DFT results

Mg2SSe [P-4m2], -1.6% uniaxial strain along [001] by DFT-PBEsol -> energy relative to the unstrained structure 0.463 meV per atom, axial stress under uniaxial loading (tensile positive) -0.363 GPa
ScSbSe2Te, 2D sheet by DFT-HSE06 -> calculated minimum vertical band gap 1.124 eV
Sr2TiSnO6 [P4/mmm], at 16 GPa by DFT (LDA) -> lattice parameter a 5.440 Å, c lattice constant 3.860 Å, ρ_calc 6.364 g/cm^3, mean nearest-neighbor separation 2.060 Å, shortest bond length from O to its first coordination sphere 1.874 Å, longest O bond length in the first coordination shell 1.973 Å
ZrOs2 [P6_3/mmc] by DFT-r2SCAN -> volume 17 Å3/atom; vs measured: volume = 16.57 Å³/atom (diffraction)
CdZnSiGeO6 [R3] by MACE-MPA-0 (machine-learned potential) (remark: without LO-TO splitting) -> highest Γ-point phonon frequency 706 cm⁻¹
HfZrSiGe [Pmm2] by PET-OMat-S (machine-learned potential) -> enthalpy of formation -0.5 eV atom⁻¹
Ag2O [P-3m1], on the lattice of Ag2F by DFT-PBE -> DOS at the Fermi level 1.108 states/eV per atom, ⟨vF⟩ 1.930 10⁵ m/s, GH 16.79 GPa, Hill Young's modulus EH 45.50 GPa, elastic modulus C11 93.40 GPa, elastic modulus C12 50.34 GPa
lithium indium oxide [I4_1/amd] by DFT-PBE -> frequency of the lowest Γ-point optical mode (negative values denote imaginary frequencies) 117.3 cm⁻¹, relative permittivity εr (electronic contribution, averaged over directions) 4.421, n_avg (long-wavelength limit, mean over directions) 2.103, optical anisotropy Δn (ne − no) -0.004
PdReS4 [P2/m] by rev-vdW-DF2 -> mean bond length between the Pd site and its 6 nearest neighbours 2.430 Å
manganese sulfide [Cmc2_1], +0.5% uniaxial strain along [001] by DFT-PBEsol -> volume 19 Å3/atom; vs measured: unstrained MnS (F-43m): volume = 21.95 Å³/atom (diffraction)
Sc2GaAlO6 [Cm] by SevenNet-0 (machine-learned potential) -> volume 11 Å3/atom
W2S3Se [P3m1], +0.5% biaxial strain in the (0001) plane by GW (G0W0 from PBE) (remark: doubtful) -> calculated Eg 1.3 eV